Simulation summary

Formula  Symmetry  System  Theory  Remark  Volume [Å^3/atom]  observed
CdZn4Se5  R3m  -1.5% biaxial strain in the (0001) plane  Stillinger-Weber (force field)  -  23.3  -
HfAl2SrO6  #123  -  MACE-MPA-0 (machine-learned potential)  -  10.3  -
CdSn2CaO4  #6  1.5 GPa  PBE  -  18.8  -
Rb2SiF6  #225  uniaxial strain ∥ [111]: -1%  vdW-DF  -  17.0  -
ordered Ba0.5Sr0.5TiO3  #38  uniaxial strain ∥ [010]: +3%  rigid-ion Morse (force field)  doubtful  12.6  -
VTaTi2Ge2Si6  #5  uniaxial strain ∥ [010]: -1%  PET-OMat-S (machine-learned potential)  -  14.3  -
PtTiS4  #10  6 GPa  PBEsol  -  16.4  -
ordered Hg0.5Zn0.5S  #160  -  MACE-MPA-0+D3(BJ) (machine-learned potential)  -  22.6  -
Li  #225  (111) biaxial strain, ε = +2%  MS2  -  20.6  unstrained Li (Fm-3m): volume = 21.35 Å³/atom (diffraction)
ordered SnS1.25Se0.75  #8  (100) biaxial strain, ε = -4.5%  LDA  -  22.3  -
MoTiSi2  #25  (001) biaxial strain, ε = -0.75%  LDA  -  14.0  -
ordered Hf0.375Zr0.125Ti0.5Si  #6  -  PET-OMat-S (machine-learned potential)  -  16.2  -